Simulation summary

When Ba2Al3InO8 (P3) is calculated with HSE, the electron effective mass is 0.47 m_0.
We ran HSE on Ag3TlZrS4 (P-43m, cubic) (remark: doubtful) and found that its electron effective mass is 0.64 m_0.
We ran r2SCAN+rVV10 on SnGeO3 (P21/c) and found that its electron effective mass is 0.56 m_0.
We ran HSE06+D3 on C8H6O4S2W (P-1) (at 3 GPa) and found that its electron effective mass is 2.82 m_0.
When defect chalcopyrite HgGa2Se4 (+1% uniaxial strain parallel to [001]) is calculated with GGA-PBEsol, the electron effective mass is 0.10 m_0.
When SnPt2Se6 (C2/m, monoclinic) (+1% strain along [010], no Poisson relaxation) is calculated with r2SCAN+D3(BJ) (remark: doubtful: a control may not isolate what it is meant to, or may not be quite as described), the electron effective mass is 0.43 m_0.
When BaCu2O2 (I4_1/amd, tetragonal) (+2% uniaxial strain parallel to [100]) is calculated with GGA-PBEsol, the electron effective mass is 0.34 m_0.
When MgAl2O4 (Cmcm, orthorhombic) is calculated with rMGGAC, the electron effective mass is 0.38 m_0.
When CH8N4O4Se (P-1) is calculated with HSEsol, the electron effective mass is 0.87 m_0.
We ran SG4 on ZnTe (F-43m) (+2.25% shear strain between [110] and [001]) and found that its electron effective mass is 0.09 m_0. Experimentally, unstrained ZnTe (F-43m) has an electron mass of 0.13 m_e.
When H6VO3F3 (R3m, rhombohedral) (6 GPa) is calculated with GGA-PBEsol (remark: doubtful: the gap is so narrow that the bands may be inverted), the electron effective mass is 6.37 m_0.
We ran PBEsol+D3 on Bi7SbSe12 (Pm) and found that its electron effective mass is 0.33 m_0.
We ran HSEsol on Sr2AuSbO6 (C2/m, monoclinic) (lattice parameters set to Sr2AuBiO6 values) and found that its electron effective mass is 2.77 m_0.
We ran DFT-LDA on Pb4MgSe3Te2 (R-3m, rhombohedral) and found that its electron effective mass is 0.19 m_0.
We ran SG4 on Li2CdGeSe2Te2 (Fmm2, orthorhombic) (remark: doubtful) and found that its electron effective mass is 0.24 m_0.
We ran r²SCAN on cassiterite (SnO2) (+3% (100) biaxial strain) and found that its electron effective mass is 0.19 m_0. Experiment gives unstrained SnO2 (P42/mnm) an electron mass of 0.3 m_e (density-of-states).
We ran PBEsol+D3(BJ) on C5H5FIN (P21/m) (remark: doubtful) and found that its electron effective mass is 2.38 m_0.
We ran r²SCAN on Sc3Al2N5 (I-4m2) and found that its electron effective mass is 0.90 m_0.
When C2H9N4Te4P (Cc, monoclinic) is calculated with r2SCAN+D3(BJ), the electron effective mass is 1.08 m_0.
We ran rev-vdW-DF2 on MoSeTe (Cm, monoclinic) (-1% (100) biaxial strain) (remark: doubtful) and found that its electron effective mass is 0.52 m_0.
When α-B (R-3m, rhombohedral) (+1.6% uniaxial strain parallel to [11-20]) is calculated with HSE03 (remark: doubtful), the electron effective mass is 0.64 m_0. Experimentally, unstrained B (β-rhombohedral, R-3m) has an electron mass of 4.5 m_e.
When 51R-SiC (+1.2% uniaxial strain parallel to [0001]) is calculated with GFN1-xTB (tight binding), the electron effective mass is 0.60 m_0. Measurements on unstrained SiC (α, wurtzite, P63mc) find an electron mass of 0.6 m_e.
When BaLi2HfSe4 (I-42m) is calculated with DFT-LDA, the electron effective mass is 0.79 m_0.
When Ba2LaTaO6 (C2/m, monoclinic) (-1% uniaxial strain parallel to [100]) is calculated with r²SCAN (remark: doubtful), the electron effective mass is 0.79 m_0.